First-principles data

- V4Au2CN (P-3m1): PBEsol+SOC density of states within about 0.2 eV of the Fermi level 0.623 states/eV per atom
- ordered Pb3CdSe0.5Te3.5 (Pm), neutral tellurium-on-lead antisite (Te_Pb) (site 5 of 6), 32-atom supercell, referenced to the pure elements: rev-vdW-DF2 (remark: doubtful: it includes the strain energy of another functional's geometry) formation energy 1.6 eV
- Ti2Ni2Ga (P4/mbm): DFT-r2SCAN density of states within about 0.4 eV of the Fermi level 0.590 states/eV per atom
- Pt5PdGe2Si (010) surface (Amm2), 22.8-Å-thick slab: DFT-HSE06 density of states within about 0.2 eV of the Fermi level 0.173 states/eV per atom
- Ta5V3Mo4Os4 (P-43m): OFR2 (remark: doubtful: it includes the strain energy of another functional's geometry) energy of mixing from Ta2MoOs and V2MoOs in the Fm-3m structure 41.73 meV/atom
- Pt2Ag7 (P-62m): PET-OMAD-S (machine-learned potential) formation energy 0.1 eV/atom
- Ti2MoAu (Fm-3m): optB88-vdW density of states within about 0.2 eV of the Fermi level 0.989 states/eV per atom, mean Fermi velocity 3.017 10⁵ m/s
- ordered Cd0.5Zn0.5S0.5Se0.5 (Pmm2): DFT-r2SCAN calculated widest gap near the Fermi level 1.524 eV, calculated gap between filled and empty levels 1.524 eV; vs lab value: Cd0.5Zn0.5S0.5Se0.5 (wurtzite, P63mc): band gap 2.43 eV (film, 300 K, optical transmission)
- Zr4Co7Ge6 (Im-3m), Sn substituting for Ge, 1 in 12: DFT-HSE06 density of states within about 0.4 eV of the Fermi level 0.421 states/eV per atom
- Sc2Ir (Fd-3m): DFT-r2SCAN formation energy -0.8 eV/atom
- Pd2NiGe4 (C2/m): PBEsol+DMFT largest lasting moment of a d shell in the paramagnet 0.048 μB, largest instantaneous moment of a d shell 0.987 μB, mass enhancement of the quasiparticles 1.069
- GaAlP2 (P21/m), neutral P vacancy (next to 1 Al, 2 Ga and 1 P), 32-atom cell: DFT-r2SCAN mean outward shift of the defect site's first shell of neighbours -0.146 Å, largest shift of a host atom 0.348 Å